crystal	space group	theory	remark	result	experimental value
LuNi4Sn	F-43m, No. 216	PBEsol+DMFT at 600 K with a fixed double counting, paramagnetic	-	DMFT gap in the paramagnetic phase 0.0 eV; DMFT mass enhancement 1.4; DMFT electronic specific heat coefficient per formula unit 14.0 mJ/(mol K²); maximum DMFT instantaneous local moment √⟨m_z²⟩ 1.01 μ_B; max. long-lived local moment mz (DMFT, PM phase) 0.1 μ_B	-
CsMoCl3	C2/c	r²SCAN+U	-	computed Eg (direct) 3.05 eV	-
AlHfO2N	C2/m	r2SCAN	-	net magnetic moment μ 0.00 μ_B/atom	-
Cd3BeS4	Cmcm, No. 63	r²SCAN+rVV10	-	ρ_calc 4.32 g/cm³; energy relative to competing phases 71 meV/atom; cohesive energy 3.35 eV per atom	-
CoTiVS4	P-1, No. 2	r2SCAN	-	maximum on-site magnetic moment 2.05 μ_B; net magnetization 0.00 T; E(lowest non-FM order) − E(FM) -68 meV per magnetic atom	-
Sc2Co3Si5	Ibam	r2SCAN	the magnetic order is undecided	maximum on-site magnetic moment 0.43 μ_B; net magnetization 0.04 T; absolute value of the spin polarization at EF 2 %; E(lowest non-FM order) − E(FM) 2 meV per magnetic atom	-
Zn4TlAs3	P4/mmm, No. 123	r²SCAN+rVV10	-	volume 21.0 A^3/atom	-
CsK	P-6m2, No. 187	PBE	-	volume 94.2 A^3/atom	-
U5C2PS2	R3m, No. 160	r2SCAN	the magnetic order is undecided	net magnetic moment μ 0.26 μ_B/atom	-
NiHf2N2	I4/mmm, No. 139	PBE	-	net magnetic moment μ 0.00 μ_B/atom	-
antimony tribromide	P212121, No. 19	r²SCAN+rVV10	-	volume 33.5 A^3/atom	volume = 34.39 Å³/atom (diffraction)
Ra2LaBiO6	C2/m, No. 12	r²SCANh	-	computed Eg (direct) 3.69 eV; ρ_calc 8.53 g/cm³; energy relative to competing phases -101 meV/atom	-